First-principles data

Compound	Symmetry	System	measured	Theory	Remark	Volume per atom [Å3/atom]
W2Co2CuAl3	Pmmm, #47	-1.5% (100) biaxial strain	-	PET-OMat-S (machine-learned potential)	doubtful: it relaxed to a cell whose proportions differ from the given one's by over 8%	13.4
MoRu	P-6m2, #187	at 7.5 GPa	-	vdW-DF-cx	-	14.0
Li3V3NbO8	C2/m, #12	-3% (001) biaxial strain	-	PET-OMat-S (machine-learned potential)	-	10.2
layered perovskite Sr2Nb2O7	Cmc2_1, #36	-	volume = 13.58 Å³/atom (diffraction)	DFT (PBEsol)	-	13.7
SrCaSn2O6	P4/mmm	-	-	rigid-ion Morse (force field)	-	13.2
ordered SnS0.75Se0.25	Imm2, #44	[100] axis strained uniaxially by -2%	-	DFT-LDA	-	23.1
Co9PtNi2	P4/mmm, #123	+1.5% (001) biaxial strain	-	EAM (force field)	-	11.4
NaAu3O2	P-3m1	-	-	DFT (PBE)	-	22.2
GaAlNBi	Pmm2	-	-	PBE+D3(BJ)	-	19.6
InAl2As3	I-4m2	-	-	PET-OMat-S+D3(BJ) (machine-learned potential)	-	24.5
Hf3NiSi4	Pm, #6	+0.75% (010) biaxial strain	-	DFT (PBEsol)	-	15.9
24R-SiC	R3m	at 4 GPa	SiC (24-layer polytype, R3m) at ambient pressure: volume = 10.37 Å³/atom (diffraction)	Tersoff (force field)	-	9.9
MnHgPI	P3m1, #156	-	-	DFT (PBE)	-	26.6
ordered Ta0.2Nb0.8P	P-6m2, #187	+1% (0001) biaxial strain	-	DFT (PBE)	-	16.2
Pb2HgS3	P-3m1	-	-	DFT-LDA	-	23.4
rocksalt CdTe	Fm-3m, #225	-	CdTe (F-43m): volume = 34.01 Å³/atom (diffraction)	CHGNet 0.3.0 (machine-learned potential)	-	28.9
Ba2ZrPbO6	Fm-3m, #225	-3% (001) biaxial strain	-	DFT (PBEsol)	-	14.6
Sr4Bi3	I-43d, #220	[111] axis strained uniaxially by +1.2%	unstrained Sr4Bi3 (I-43d): volume = 36.81 Å³/atom (diffraction)	PET-MAD-S 1.6 (machine-learned potential)	-	37.4
fluorite-type PtAl2	Fm-3m, #225	-	volume = 17.20 Å³/atom (diffraction)	DFT (PBEsol)	-	17.1
α-MgH2	-	-	volume = 10.27 Å³/atom (diffraction)	DFT (PBEsol)	-	10.0
gamma-In2S3	P-3m1	-	In2S3 (R-3c): volume = 21.83 Å³/atom (diffraction)	PET-OMat-S+D3(BJ) (machine-learned potential)	-	22.3
Ba2FeTaO6	P4/mmm	-	-	PET-OMat-S (machine-learned potential)	-	13.9
ZrTaWN3	P3m1, #156	at 5 GPa	-	DFT (PBEsol)	-	10.5
HfWN2	P-6, #174	-	-	DFT (PBE)	-	11.7
SrCaSTe	R3m, #160	-	-	MACE-MPA-0 (machine-learned potential)	-	30.2
Ta3SbSe16I2	F222, #22	-	-	DFT (PBEsol)	-	27.2
Cd3HgSTe3	Pm, #6	-0.5% (100) biaxial strain	-	DFT (PBEsol)	-	31.4
Al3PAs2	I-4m2	-	-	PET-MAD-S 1.6 (machine-learned potential)	-	22.1
AgIn2	I4/mmm, #139	at 2 GPa	AgIn2 (I4/mcm) at ambient pressure: volume = 22.17 Å³/atom (diffraction)	DFT (PBE)	-	22.3
Ti2NbTa2C5	R3m, #160	[1-100] axis strained uniaxially by -1%	-	DFT-LDA	-	10.3
CsCuBr3	C222_1, #20	-	volume = 30.98 Å³/atom (diffraction)	r2SCAN meta-GGA	-	31.4
TeCl2	P4_2/mnm, #136	-	-	DFT-LDA	-	34.6